{"compound": "ScGa2Al3N6", "space_group": "C2/m", "method": "DFT (PBE)", "minimum atomic pair distance r_min [Å]": 2.018}
{"compound": "HfTiO4(1 0 0) surface", "space_group": "I-4m2", "system": "3.9 Å thick", "method": "DFT (r2SCAN)", "electron affinity [eV]": 3.34}
{"compound": "GaAlSb2(0 1 0) surface", "space_group": "Cm", "system": "4.4 Å thick", "method": "DFT-LDA", "calculated minimum direct band gap [eV]": 1.407}
{"compound": "Bi-I(0001) surface", "system": "7.7 Å thick", "method": "DFT-LDA", "remark": "doubtful: the k-mesh, or the interpolation on it, may be too coarse", "DOS within ~0.2 eV of EF [states/eV per atom]": 0.125}
{"compound": "TiHfSe4", "space_group": "P-3m1", "system": "As substituting for Se (As(Se)) (next to 3 Ti), doped with 6.25% arsenic", "method": "rev-vdW-DF2", "DOS within ~0.4 eV of EF [states/eV per atom]": 0.256}
{"compound": "rutile-type IrO2(1 1 0) surface", "system": "12.8 Å thick", "method": "RPBE", "electron work function [eV]": 6.00}
{"compound": "LiCuClBr", "space_group": "P3m1", "method": "DFT (PBEsol)", "remark": "doubtful", "directional harmonic mean hole mass ⟨1/mh*⟩⁻¹ [mₑ]": 1.152}
{"compound": "ZrCuSiAs", "space_group": "P4/nmm", "system": "neutral Si-on-Cu antisite, 32-atom cell, from the pure elements", "method": "optB86b-vdW", "remark": "doubtful: it includes the strain energy of another functional's geometry", "E_f [eV]": 2.07}
{"compound": "Ga2AsI", "space_group": "Cm", "system": "sheet, number of layers: 1", "method": "r2SCAN+D3(BJ)", "cleavage energy Ecl [J m-2]": 0.25}
{"compound": "BaAg2SnS4(0 1 0) surface", "space_group": "I222", "system": "10.7 Å thick", "method": "DFT (PBEsol)", "surface energy per unit area [J m-2]": 0.27}
{"compound": "RuIr(10-10) surface", "space_group": "P-3m1", "system": "9.4 Å thick", "method": "LDA (VWN)", "DOS within ~0.2 eV of EF [states/eV per atom]": 1.321}
{"compound": "Ga2Al3As5(11-20) surface", "space_group": "Cm", "system": "8.0 Å thick", "method": "DFT (r2SCAN)", "electron affinity [eV]": 4.06}
{"compound": "RbFe2Bi2", "space_group": "I4/mmm", "method": "DFT (PBE)", "DOS within ~0.2 eV of EF [states/eV per atom]": 0.488, "electron spin polarization in an energy window around EF [%]": 10.04, "largest local magnetic moment (spin contribution) [Bohr magnetons]": 2.329}
{"compound": "H4NF", "space_group": "P63mc", "system": "(10-10) surface, 7.5 Å film", "method": "PW91", "ionization energy [eV]": 6.78}
{"compound": "LiAlS2", "space_group": "R3m", "system": "(11-20) surface, 5.7 Å film", "method": "HSE06@PBE", "calculated minimum direct band gap [eV]": 3.107}
{"compound": "CoNiGeSi(0 1 0) surface", "space_group": "Pmc2_1", "system": "17.4 Å thick", "method": "DFT (PBEsol)", "surface energy per unit area [J m-2]": 2.41}
{"compound": "cubic BN(1 1 0) surface", "system": "7.6 Å thick", "method": "DFT (PBE)", "calculated minimum direct band gap [eV]": 3.037, "expt.": "BN (hexagonal (layered), P63/mmc): smallest direct gap = 6.42 eV (film, 300 K, photocurrent excitation spectroscopy)"}
{"compound": "TiAsCl", "space_group": "P3m1", "system": "Sc substituting for Ti (Sc(Ti)), doped at 1 in 9, biaxially strained by -1% in the (0001) plane", "method": "DFT-LDA", "remark": "doubtful: it includes the strain energy of another functional's geometry", "energy of substitution [eV]": -0.56}
{"compound": "AuCoNi2Sn4", "space_group": "P2/m", "method": "DFT (PBE)", "DOS within ~0.4 eV of EF [states/eV per atom]": 0.518}
{"compound": "CuGaAl", "space_group": "F-43m", "system": "neutral Cu-on-Ga antisite, 24-atom cell, from the pure elements", "method": "r2SCAN+D4", "remark": "doubtful: it includes the strain energy of another functional's geometry", "E_f [eV]": 0.66}
{"compound": "NaAlGe", "space_group": "P4/nmm", "system": "(100) surface, 4.2 Å film", "method": "MS2", "electron affinity [eV]": 2.87}
{"compound": "Re2C", "space_group": "P6_3/mmc", "method": "DFT (PBEsol)", "unit-cell parameter a [Å]": 2.839, "c lattice constant [Å]": 9.832, "expt.": "a = 2.842, c = 9.858 Å (powder XRD)"}
{"compound": "YNbO4(0 0 1) surface", "space_group": "P2/c", "system": "5.3 Å thick", "method": "DFT (PBE)", "electron affinity [eV]": 3.21}
{"compound": "NbWO4", "system": "(100) film, ~11 Å thick ({110} of the parent tetragonal lattice), outermost O replaced by Se", "method": "DFT (PBE)", "DOS within ~0.2 eV of EF [states/eV per atom]": 0.529}